Bi3InS6 (R3m) was studied in Boltzmann equation in r2SCAN+rVV10, where its off-diagonal share of the lattice thermal conductivity at 300 K from r2SCAN Boltzmann transport equals 18.68 %, its mean phonon Γ/ω at 300 K (r2SCAN BTE) equals 5.92 % and its BTE-calculated mean phonon thermal conductivity κph at 300 K using the r²SCAN functional equals 1.37 W/mK.

Within DFT (r2SCAN), AlCu₂Y (Fm-3m) is found to have a r2SCAN square-wire resistivity ρ (w = 8 nm, T = 300 K, any SOC correction included) of 39.8 μΩ cm, a Drude momentum relaxation time of electrons at 300 K in r2SCAN, with any spin-orbit coupling correction included of 7.1 fs, a phonon-limited electrical resistivity at 77 K from the Ziman formula of 5.78 μΩ cm, a r²SCAN intraband plasma frequency with spin-orbit coupling correction, if any of 4.98 eV, a d ln ρe-ph/dT at T = 300 K (r2SCAN, SOC-corrected where applicable) of 0.348 % per K and a r2SCAN electrical resistivity anisotropy ratio (max/min, including any SOC correction) of 1.00.

alpha-O₄Sr₂V (I4/mmm) was studied in DFT (r2SCAN), where its ρ_calc equals 5.27 g/cm^3, its ΔE vs. competing phases equals -8 meV atom⁻¹, its crystal binding energy relative to isolated atoms equals 5.83 eV atom⁻¹ and its electronic DOS g(EF) equals 0.26 per eV per atom.

Within r2SCAN's bands fitted to HSE06's (with spin-orbit coupling), AuI₄K₅ (I4/mmm) (temperature: 300, bands: hse06, doping: 19) is found to have an Eg used (HSE06+SOC, < 0 for band overlap) of 3.47 eV.

Within r2SCAN+U, orthoferrite FeO₃Tb(100) is found to have a surface energy γ of 1.38 J/m^2.

Within DFT (r2SCAN), antiperovskite Mn₃NPt is found to have a flat-surface solar absorptance of 47 %, a T_vis (daylight, 200 nm thick film) of 0.00 %, a plasmonic figure of merit −ε′/ε″ at 555 nm of 0.00 and a reflectance at 555 nm of 53 %.

Within r2SCAN+U, HKO₈P₂Ti (Pc) is found to have a formation enthalpy of -2.53 eV atom⁻¹.

Within DFT (r2SCAN), Ba₂Ge₃Zn₂ (C2/m) is found to have a net magnetic moment μ of 0.00 μ_B/atom.

Within DFT (r2SCAN), AlCuZr₄(310) (I422) is found to have a surface energy γ of 1.90 J/m^2.

Within r2SCAN+rVV10, Ra2MnS3 (Pnma) is found to have a G-modulus of 25 GPa and a Young modulus of 64 GPa.

Within hybrid DFT (HSE06), CaBe2As2 (P-3m1) is found to have a calculated E_gap of 1.25 eV.

Sr6Y2Al4O15 (C2) was studied in r2SCAN with independent particles and HSE06's gap, where its Abbe's number equals 49.1.

gurimite (Ba₃O₈V₂) was studied in DFT (r2SCAN), where its calculated E_gap equals 4.19 eV. In experiments on it, the band gap is 3.57 eV (powder, UV-vis diffuse reflectance).

Within r2SCAN0, forsterite (Mg₂O₄Si) (Pnma) (remark: without LO-TO splitting) is found to have an ω_max(Γ) of 1016 cm^-1. In experiments on it, the highest zone-centre phonon is 987 cm⁻¹ (single crystal, infrared reflectivity).

Within hybrid DFT (HSE06), CrHoO₄ (I4₁/amd) is found to have a ρ_calc of 6.01 g/cm^3 and a ΔE vs. competing phases of -8 meV atom⁻¹.

Pb2TmSbO6 (C2/c) was studied in r2SCANh, where its formation enthalpy equals -2.09 eV atom⁻¹.